Simulation summary

compound  symmetry  case  experiment  functional  remark  result
LaLuCo₂Si₂  Imma, #74  -1.2% uniaxial deformation along [100]  -  HSE  doubtful  calculated lowest direct bandgap 0.517 eV
Ni5In  C2/m  -  -  PET-OMat-S (machine-learned potential)  -  bulk modulus B 168 GPa
Ba₂La₄S₇O  R3m, #160  -  -  GGA-PBEsol  -  mean clamped-ion dielectric constant 5.114; isotropically averaged refractive index n(λ → ∞) 2.261; n_e − n_o 0.028
MoSiSb  P4/nmm, #129  -  -  PET-MAD-S 1.6 (machine-learned potential)  without LO-TO splitting  highest phonon wavenumber at q = 0 (without LO–TO splitting) 403 cm-1
NbZr₂C  Cmcm, #63  -  -  GGA-PBEsol  -  near-Fermi-level density of states (DOS, window half-width ≈ 0.2 eV) 0.836 states/eV per atom
Mn2CoGa  P4mm  on the lattice of Mn2CoAl  unstrained Mn2CoGa (F-43m): band gap 0 eV (metallic, no gap)  DFT-LDA  -  calculated E_gap 0.00 eV
Hf₃Pd  P4/mmm, #123  -  -  HSE12s  -  Debye temperature from elastic constants 231.0 K
Zn₂SnSe₂S₂  C2, #5  -  -  M06-SX  -  volume 23.8 A^3/atom
ScIr₂AgB₂  Cmmm, #65  -  -  PET-OMat-S (machine-learned potential)  -  frequency of the lowest Γ-point optical mode (negative values denote imaginary frequencies) -54.79 cm-1
CuGa₂AsS₂  I4̄m2, #119  -2% uniaxial deformation along [100]  -  HSE  -  calculated lowest direct bandgap 1.139 eV; E_strain 2.956 meV/atom; uniaxial stress σ (positive in tension) -2.350 GPa
BaLaNO  R3m, #160  -  -  GGA-PBEsol  -  orientationally averaged effective hole mass (harmonic average) 1.068 mₑ; elastic modulus C11 140.3 GPa; elastic modulus C12 89.16 GPa; elastic modulus C13 61.09 GPa; elastic modulus C33 157.3 GPa; elastic modulus C44 -4.24 GPa
MgAg₄Sn  F4̄3m, #216  -  -  HSE  -  Poisson's ratio from the Hill-averaged bulk and shear moduli 0.302; polycrystalline longitudinal sound velocity 3.839 km s⁻¹; v_t (polycrystal) 2.046 km s⁻¹; Debye temperature from elastic constants 251.2 K
YScV2O8  I-4m2  -  -  r²SCAN  -  polycrystalline longitudinal sound velocity 7.518 km s⁻¹; v_t (polycrystal) 3.758 km s⁻¹; Debye temperature from elastic constants 539.7 K
rock-salt TiN  Fm3̄m, #225  (111) biaxial strain, ε = +2%  -  PET-MAD-S 1.6 (machine-learned potential)  -  E_strain 10.02 meV/atom; average in-plane stress (tensile positive) 8.328 GPa
TiSeTe  P3̄m1, #164  -  -  rVV10  -  near-Fermi-level density of states (DOS, window half-width ≈ 0.2 eV) 0.428 states/eV per atom
NiMoO₃  R3̄, #148  (0001) biaxial strain, ε = +2%  -  GGA-PBEsol  -  near-Fermi-level density of states (DOS, window half-width ≈ 0.2 eV) 0.435 states/eV per atom; spin polarization ratio near the Fermi energy 20.01 %; largest on-site spin moment 1.088 μB; E_strain 6.982 meV/atom; average in-plane stress (tensile positive) 5.365 GPa